r²SCAN run on anatase HfO2 (#141) finished: volume per atom = 14.0 A^3/atom; vs experiment: HfO2 (P21/c): volume = 11.53 Å³/atom (diffraction)
GGA-PBEsol run on LaSc7In8F48 (R-3) finished: volume per atom = 16.6 A^3/atom
GGA-PBEsol run on V11Se16 (P-1) finished: volume per atom = 17.4 A^3/atom
r2SCAN+U run on Ag2W2O7 (Fd-3m) finished: volume per atom = 12.5 A^3/atom; vs experiment: Ag2W2O7 (P-1): volume = 13.88 Å³/atom (diffraction)
r²SCAN run on Zr5Hg4C2N2 (#164) finished: volume per atom = 16.5 A^3/atom
r2SCAN+U run on MnPO4 (C2/c) finished: volume per atom = 11.0 A^3/atom
r2SCAN+rVV10 run on MnF2 (#164) finished: volume per atom = 12.8 A^3/atom; vs experiment: MnF2 (P42/mnm): volume = 13.11 Å³/atom (diffraction)
r²SCAN run on CaBeAlPN4 (#144) finished: volume per atom = 10.1 A^3/atom
r²SCAN run on RuIrF6 (#148) finished: volume per atom = 12.2 A^3/atom
r²SCAN run on ScWC2 (#62) finished: volume per atom = 11.7 A^3/atom
r²SCAN run on Sc5Os4Ga (#65) finished: volume per atom = 16.8 A^3/atom
rev-vdW-DF2 run on Ga6SnO10F2 (#12) finished: volume per atom = 11.4 A^3/atom